V2O3 (vanadium(III) oxide) (No. 15)
functional: r²SCAN+U
site magnetic moment (max.): 1.46 Bohr magnetons
magnetisation μ_0M: 0.00 T
FM stabilisation energy against the most favourable competing order: -28 meV per magnetic atom
expt.: ordered moment = 1.2 μB (for V, at a low temperature, by neutron diffraction, on a powder and single crystals)

CoFe2Sc (No. 166)
functional: DFT-r2SCAN
site magnetic moment (max.): 2.70 Bohr magnetons
magnetisation μ_0M: 1.21 T
unsigned degree of spin polarisation at E_F: 18 %
FM stabilisation energy against the most favourable competing order: 86 meV per magnetic atom

FeO (ferrous oxide) (No. 129)
functional: DFT-r2SCAN
site magnetic moment (max.): 3.47 Bohr magnetons
magnetisation μ_0M: 0.00 T
unsigned degree of spin polarisation at E_F: 0.0 %
FM stabilisation energy against the most favourable competing order: -20.8 meV per magnetic atom
expt.: FeO (Fm-3m): ordered moment = 4.03 μB (for Fe, for the composition Fe₀.₉₉O, at 8 K, by neutron diffraction, on a powder)

ZrNiGa (P63/mmc)
functional: DFT-r2SCAN
site magnetic moment (max.): 0.10 Bohr magnetons
magnetisation μ_0M: 0.06 T
unsigned degree of spin polarisation at E_F: 34 %
FM stabilisation energy against the most favourable competing order: 1 meV per magnetic atom

AgCuF5 (No. 2)
functional: DFT-HSE06
site magnetic moment (max.): 1.25 Bohr magnetons
magnetisation μ_0M: 0.00 T

Ba8Co8O23 (P1)
functional: r²SCAN+U
site magnetic moment (max.): 2.89 Bohr magnetons
magnetisation μ_0M: 0.00 T
FM stabilisation energy against the most favourable competing order: -29 meV per magnetic atom

Cd2I6Mn (No. 162)
functional: r²SCAN+rVV10
site magnetic moment (max.): 4.56 Bohr magnetons
magnetisation μ_0M: 0.00 T
FM stabilisation energy against the most favourable competing order: -1.7 meV per magnetic atom

MnNSbTh (No. 129)
functional: DFT-r2SCAN
site magnetic moment (max.): 4.05 Bohr magnetons
magnetisation μ_0M: 0.00 T
FM stabilisation energy against the most favourable competing order: -343 meV per magnetic atom